DFT results

T′-La2CuO4 by PET-OMat-S (machine-learned potential) -> mean atomic volume 14.6 A^3/atom [expt.: La2CuO4 (Cmce): volume = 13.63 Å³/atom (diffraction)]
monoclinic La2Pd2Cu (space group #12) by r²SCAN -> mean atomic volume 23.3 A^3/atom
cubic Sc6MgZnO2 (space group #225), (110) in-plane biaxial strain of +0.8% by r²SCAN -> mean atomic volume 17.4 A^3/atom
orthorhombic Hf7AlC2N2 (space group #25) by PET-OMAD-S (machine-learned potential) -> mean atomic volume 15.1 A^3/atom